DFT results

Compound & Symmetry & Case & Functional & Remark & Volume [Å³/atom] & expt. \\
\hline
LaAgPb5 & P4/mmm & +0.75% biaxial strain in the (001) plane & DFT (PBEsol) & - & 28.8 & - \\
bismuth oxyselenide & I4/mmm & - & PET-OMAD-S (machine-learned potential) & - & 18.2 & volume 18.49 Å³/atom (diffraction) \\
ordered In$_{0.25}$Al$_{0.75}$P$_{0.5}$As$_{0.5}$ & R3m & at 4 GPa & PBE+D3 & - & 22.3 & - \\
niobium vanadium oxide (Nb$_3$VO$_8$) & Cmmm & - & SevenNet-0 (machine-learned potential) & not the ground state & 12.1 & - \\
strontium gallium tantalate & I4/m & - & PET-OMat-S (machine-learned potential) & - & 12.7 & volume 12.27 Å³/atom (298 K, diffraction) \\
Na$_2$BaMgPNO$_8$ & P3 & - & PET-OMAD-S (machine-learned potential) & - & 11.8 & - \\
AuLi7O4 & R-3m & at 4 GPa & MACE-MPA-0 (machine-learned potential) & - & 12.3 & - \\
ordered HgS$_{0.5}$Se$_{0.5}$ & P1 & - & Stillinger-Weber (force field) & - & 26.6 & - \\
Ca3CrNiO6 & C2/c & - & PBE+U & - & 11.7 & - \\
ordered Ta$_{0.5}$Nb$_{0.5}$NiAl$_2$ & Cm & - & DFT (PBEsol) & - & 14.4 & - \\
ordered In$_{0.5}$Ga$_{0.5}$P$_{0.75}$As$_{0.25}$ & R3m & +2% uniaxial strain along [0001] & DFT (PBEsol) & - & 23.6 & - \\
calcium nickel oxide (CaNi$_2$O$_4$) & I4$_1$/a & +3.6% biaxial strain in the (001) plane & SCAN & - & 11.2 & - \\
nickel & Fm$\bar{3}$m & - & DFT (PBEsol) & - & 10.4 & volume 10.94 Å³/atom (293 K, diffraction) \\
Cu$_2$FCl & P4/mmm & at 8 GPa & r2SCAN meta-GGA & - & 12.7 & - \\
intermetallic NbW & Cmmm & +0.75% uniaxial strain along [010] & optB88-vdW & - & 17.0 & - \\
ScCoTeSe & P3m1 & - & DFT (PBEsol) & - & 18.9 & - \\
thortveitite-type dimanganese diphosphate & - & +1% biaxial strain in the (100) plane & AM05 & - & 11.5 & unstrained Mn2P2O7 (C2/m): volume 11.45 Å³/atom (diffraction) \\
tungsten titanium tin sulfide (WTi$_2$SnS$_8$) & C2/m & - & PET-OMAD-S (machine-learned potential) & - & 19.9 & - \\
CoPtPdNi & Pm & -0.5% biaxial strain in the (001) plane & DFT (PBEsol) & - & 12.7 & - \\
titanium chromium molybdenum nitride (TiCrMo$_2$N$_4$) & P3m1 & at 2.5 GPa & DFT (PBEsol) & - & 9.2 & - \\
cubic ZrO2 & Fm-3m & - & r2SCAN meta-GGA & - & 11.0 & volume 11.34 Å³/atom (diffraction) \\
barium zirconium niobium oxide (Ba$_2$ZrNbO$_6$) & P4/mmm & - & SevenNet-l3i5 (machine-learned potential) & - & 14.9 & - \\
hafnium tantalum nitride (HfTaN) & Pm & Pm order with 42% unlike pairs & DFT (PBEsol) & - & 13.9 & - \\
BaTiTe3 & P63/mmc & - & SevenNet-0 (machine-learned potential) & - & 32.1 & - \\